Benchmark for hexagonal LaH3O3

Lattice constant c
- calculated, HSE06: 3.831 Å
- calculated, PBEsol: 3.786 Å
- calculated, PBE: 3.845 Å
- calculated, r2SCAN: 3.84 Å
- lab: 3.854 Å (X-ray diffraction)
- lab: 3.86 Å (hexagonal)
- lab: 3.858 Å (hexagonal, X-ray diffraction)
- lab: 3.862 Å (powder XRD)

Formation energy
- calculated, HSE06: -2.02 eV/atom
- calculated, r2SCAN+rVV10: -2.125 eV/atom
- calculated, r2SCAN: -2.086 eV/atom
- calculated, PBE: -1.951 eV/atom
- calculated, r2SCAN+D4: -2.12 eV/atom
- calculated, LDA: -2.231 eV/atom
- calculated, MACE-MPA-0 (machine-learned potential): -2.113 eV/atom
- calculated, SevenNet-0 (machine-learned potential): -1.996 eV/atom
- calculated, PBEsol: -2.029 eV/atom
- lab: -345 kcal/mol, or -2.137 eV/atom (formation enthalpy)
- lab: -1410 kJ/mol, or -2.0877 eV/atom (formation enthalpy, 298.15 K)
- lab: -1415.5 kJ/mol, or -2.0958 eV/atom (formation enthalpy)

Highest zone-center phonon (calculated without LO-TO splitting)
- calculated, HSE06: 3867 cm⁻¹
- calculated, r2SCAN: 3795 cm⁻¹
- lab: 3616 cm⁻¹ (hexagonal, powder, FT-IR)

Lattice constant a
- calculated, HSE06: 6.579 Å
- calculated, PBE: 6.61 Å
- calculated, r2SCAN: 6.552 Å
- calculated, PBEsol: 6.476 Å
- lab: 6.52 Å (hexagonal)
- lab: 6.528 Å (hexagonal, X-ray diffraction)
- lab: 6.523 Å (hexagonal)
- lab: 6.547 Å

Density
- calculated, r2SCAN+rVV10: 4.5 g/cm³
- calculated, r2SCAN+D4: 4.47 g/cm³
- calculated, PBEsol: 4.56 g/cm³
- calculated, r2SCAN: 4.42 g/cm³
- calculated, HSE06: 4.39 g/cm³
- calculated, PBE: 4.335 g/cm³
- lab: 4.445 g/cm³ (hexagonal)
- lab: 4.44 g/cm³
- lab: 4.45 g/cm³ (hexagonal)
- lab: 4453 kg/m³, or 4.453 g/cm³ (hexagonal)